DFT results

formula & space group & system & measured & method & remark & result \\
\hline
rhombohedral BaRh$_{2}$Zn intermetallic & R$\bar{3}$m & - & - & rev-vdW-DF2 & - & energy of formation -0.28 eV per atom \\
InSbSeTe2 & C2/m & - & - & r2SCAN+D3(BJ) & - & energy of formation -0.35 eV per atom \\
A15 V$_{3}$Pt & - & uniaxial [110] strain of +1.5% & unstrained V3Pt (Pm-3n): volume = 13.95 Å³/atom (diffraction) & HISS & - & volume 13.5 Å³ per atom \\
monoclinic LaSc$_{2}$H$_{3}$At$_{6}$ & Cm & - & - & r2SCAN+D3(BJ) & - & density 7.465 g/cm³; mean distance to the nearest neighbour 2.634 Å; lattice constant a 6.954 Å; lattice constant b 12.05 Å; lattice constant c 8.251 Å; β of the conventional cell 106.3 ° \\
tetragonal AgPdAu$_{6}$ intermetallic & I4/mmm & - & - & DFT (PBEsol) & - & elastic constant C44 45.21 GPa; Poisson's ratio (Hill average) 0.418; longitudinal speed of sound in a polycrystal 3.478 km/s; transverse speed of sound in a polycrystal 1.304 km/s; elastic Debye temperature 172.7 K \\
trigonal YCuSSe & P3m1 & - & - & HSE06 hybrid DFT & - & calculated smallest direct gap 2.821 eV \\
orthorhombic TaRuIrAl intermetallic & Pmmm & - & - & vdW-DF-cx & - & density of states within about 0.2 eV of the Fermi level 0.486 states/eV per atom; mean Fermi velocity 4.849 10⁵ m/s \\
Sn6SeTe5 & C2/m & - & - & DFT (PBEsol) & - & density 6.534 g/cm³; mean distance to the nearest neighbour 3.063 Å; lattice constant a 7.629 Å; lattice constant b 13.21 Å; lattice constant c 7.641 Å; β of the conventional cell 109.4 ° \\
ZrTiCSe & R3m & - & - & r2SCAN meta-GGA & - & energy of formation -1.29 eV per atom \\
monoclinic ZrPd$_{4}$Pt$_{4}$ intermetallic & Cm & - & - & DFT (PBEsol) & - & energy of formation -0.49 eV per atom \\
Hf2ZrTa3Fe6 & Cmmm & - & - & PBEsol+SOC & - & net moment 0.25 μB per atom \\
Nb4N3 & R-3m & - & - & PET-MAD-S 1.6 (machine-learned potential) & - & elastic constant C44 130.6 GPa; Poisson's ratio (Hill average) 0.324; longitudinal speed of sound in a polycrystal 5.840 km/s; transverse speed of sound in a polycrystal 2.982 km/s; elastic Debye temperature 433.3 K \\
Ga3AlPAs3 & Pmm2 & +1.5% biaxial strain in the (001) plane & - & SevenNet-0 (machine-learned potential) & - & volume 23.2 Å³ per atom \\
rhombohedral SnSi$_{3}$ (tin silicide) & R3m & -0.8% (0001) biaxial strain & - & SevenNet-l3i5 (machine-learned potential) & - & volume 23.7 Å³ per atom \\
hexagonal MgMoN$_{2}$ (magnesium molybdenum nitride) & P6$_{3}$mc & - & - & PET-OMat-S (machine-learned potential) & - & energy of formation -0.63 eV per atom \\
Ga4BSb5 & Imm2 & - & - & DFT (PBEsol) & - & elastic Debye temperature 277.6 K \\
orthorhombic InGa$_{3}$N$_{4}$ (indium gallium nitride) & Amm2 & - & - & PET-OMAD-S (machine-learned potential) & - & volume 12.4 Å³ per atom \\
monoclinic LaIn$_{2}$BiTe$_{3}$S & Pm & - & - & r2SCAN meta-GGA & - & hole mass (harmonic mean over directions) 0.261 m_e; highest zone-centre vibration of the computed cell 223.3 cm⁻¹ \\
orthorhombic AgIn$_{2}$NiSb$_{2}$ (silver indium nickel antimonide) & F222 & - & - & PBEsol+DMFT & - & largest lasting moment of a d shell in the paramagnet 0.051 μB; largest instantaneous moment of a d shell 0.968 μB; mass enhancement of the quasiparticles 1.130 \\
trigonal RbMgSbI$_{6}$ & P312 & under an applied pressure of 6 GPa & - & BEEF-vdW & - & lowest optical phonon at the zone centre (negative if imaginary) -34.74 cm⁻¹ \\
cubic ScMnNiPt intermetallic & F$\bar{4}$3m & - & - & MACE-MPA-0 (machine-learned potential) & - & volume 15.4 Å³ per atom \\
tetragonal LiCd$_{2}$AlSe$_{4}$ (lithium cadmium aluminum selenide) & I$\bar{4}$ & under an applied pressure of 4 GPa & - & r2SCAN meta-GGA & - & lattice constant a 5.758 Å; lattice constant c 11.51 Å; density 5.000 g/cm³; mean distance to the nearest neighbour 2.429 Å; shortest distance from Se to its first shell of neighbours 2.361 Å; longest distance from Se to its first shell of neighbours 2.614 Å \\
TaC & Cmcm & on the lattice of TaB & - & r2SCAN meta-GGA & without LO-TO splitting & top optical phonon 591 cm⁻¹ \\
cubic Ti$_{7}$In intermetallic & Fm$\bar{3}$m & - & - & DFT (PBEsol) & without LO-TO splitting & top optical phonon 234 cm⁻¹ \\